DFT results

When monoclinic BiGeTaO6 in Cc, no. 9 is calculated with r2SCAN+rVV10, the volume is 12 Å³/atom. When cubic Li4Pt3O8 in P4_332, no. 212 is calculated with DFT-r2SCAN, the magnetic moment is 0.0 μB/atom. When orthorhombic ZnAlSbTe in Pmn2_1, no. 31 is calculated with HSE06 with spin-orbit coupling, the band gap with spin-orbit coupling in HSE06 is 1.98 eV, the split-off energy of the valence edge in HSE06 is 0.776 eV, the spin splitting at the valence edge in HSE06 is 0.000 meV, the Rashba coefficient of the valence edge in HSE06 is 0.05 eV Å, the spin splitting at the conduction edge in HSE06 is 1 meV and the valley splitting of the valence edge in HSE06 is 0.000 meV. When tetragonal LuHfBi in I4/mmm, no. 139 is calculated with DFT-r2SCAN, the formation energy is -0.4 eV/atom. We ran DFT-r2SCAN on LiCaGdSn in F-43m and found that its volume is 27 Å³/atom. We ran DFT-r2SCAN on tetragonal ThIrPN in P4/nmm, no. 129 (non-spin-polarized) and found that its formation energy is -1.4 eV/atom. When hexagonal KCaAs in P6_3/mmc, no. 194 is calculated with optB86b-vdW, the magnetic moment is 0.0 μB/atom. When NaSbTeO6 in P312 is calculated with DFT-r2SCAN, the bulk modulus is 67 GPa. When orthorhombic Rb2Tl5Mn2F11 in Amm2, no. 38 is calculated with DFT-r2SCAN, the largest atomic moment is 4.16 μB, the magnetisation is 0.00 T and the lead of parallel spins over the best other order is -30 meV per magnetic atom. When PbCu2O4 in I41/a is calculated with DFT-r2SCAN, the shear modulus is 58 GPa and the Young's modulus is 155 GPa. We ran DFT-r2SCAN on tetragonal Sr2Eu2Bi2O in I4/mmm, no. 139 and found that its volume is 31 Å³/atom. When tetragonal TlCuCdTe2 in I-4m2, no. 119 is calculated with r2SCAN+rVV10, the bulk modulus is 34 GPa. When hexagonal trisodium borate in P6_3/m, no. 176 is calculated with DFT-PBE, the magnetic moment is 0.0 μB/atom. We ran DFT-r2SCAN on LaB7C in P-3m1 and found that its theoretical band gap is 2.2 eV. When monoclinic Rb3LuO3 in C2/m, no. 12 is calculated with DFT-HSE06, the formation energy is -1.9 eV/atom. When Nd2IrP2 in P63/mmc is calculated with DFT-r2SCAN (remark: 4f moments left out), the magnetic moment is 0.0 μB/atom. We ran PET-MAD, harmonic (on a structure that the potential relaxed and DFT didn't) on LiTaNb2Se6 in P6322 and found that its lowest optical phonon at Γ (negative if imaginary) by a learned potential is 28 cm⁻¹, its highest phonon at Γ without the LO shift by a learned potential is 301 cm⁻¹, its lowest phonon among the waves that double the cell (negative if imaginary) by a learned potential is 19 cm⁻¹, its most imaginary phonon (negative, or 0 if there is none) by a learned potential is 0 cm⁻¹, its top of the phonon spectrum by a learned potential is 301 cm⁻¹ and its mean phonon frequency by a learned potential is 166 cm⁻¹. We ran DFT-HSE06 on rhombohedral CBBF in R32, no. 155 and found that its theoretical least direct gap is 7.84 eV. As measured, CsBe2(BO3)F2 (R32) has an optical gap of 8.23 eV (UV absorption edge). When α-silver difluoride in Pbca, no. 61 is calculated with r2SCANh, the volume is 14 Å³/atom. When AgF2 (Pbca) is measured, the volume is 13.80 Å³/atom (diffraction). We ran DFT-r2SCAN on orthorhombic SiTeS in I2_12_12_1, no. 24 and found that its volume is 29 Å³/atom. We ran DFT-r2SCAN on LiBa2IrO6 in Fm-3m and found that its formation energy is -2.0 eV/atom. When orthorhombic terbium niobate in Imm2, no. 44 is calculated with DFT-r2SCAN, the density is 3.95 g/cm³. We ran DFT-r2SCAN on orthorhombic AgBiHf2O6 in Pmc2_1, no. 26 and found that its volume is 13 Å³/atom. We ran r2SCAN+rVV10 on GdBi3O6 in P2/c and found that its largest atomic moment is 6.88 μB, its magnetisation is 0.00 T and its lead of parallel spins over the best other order is -1 meV per magnetic atom. We ran r2SCAN+rVV10 on beta-thallium tellurite and found that its density is 8.28 g/cm³, its energy above competing phases is 16 meV/atom and its cohesive energy is 3.63 eV/atom. We ran DFT-r2SCAN on tetragonal lanthanum copper oxytelluride in P4/nmm, no. 129 and found that its formation energy is -2.1 eV/atom. When LaBiTe3 in R3m is calculated with DFT-HSE06, the theoretical least direct gap is 1.36 eV. We ran DFT-r2SCAN on orthorhombic BaLaNbVO6 in Pccm, no. 49 and found that its largest atomic moment is 1.82 μB, its magnetisation is 0.00 T and its lead of parallel spins over the best other order is -113 meV per magnetic atom. When Li6Pb2O5 in C2/m is calculated with DFT-r2SCAN, the density is 5.43 g/cm³, the energy above competing phases is 32 meV/atom and the cohesive energy is 3.98 eV/atom. When orthorhombic Ni7O8 in Cmmm, no. 65 is calculated with r2SCAN+U, the density is 6.28 g/cm³ and the energy above competing phases is 9 meV/atom. We ran DFT-r2SCAN on KTcO(AsO4) in P-1 and found that its magnetic moment is 0.0 μB/atom. When beta-tin Si in I41/amd is calculated with DFT-PBE, the density is 3.04 g/cm³, the energy above competing phases is 290 meV/atom, the cohesive energy is 4.27 eV/atom and the states at Fermi level is 0.36 per eV per atom. Measurements on Si (Fd-3m) find a density of 2.3283 g/cm³ (293 K). Measurements on Si (phase not stated) find a cohesive energy of 108 kcal/mol (heat of atomisation).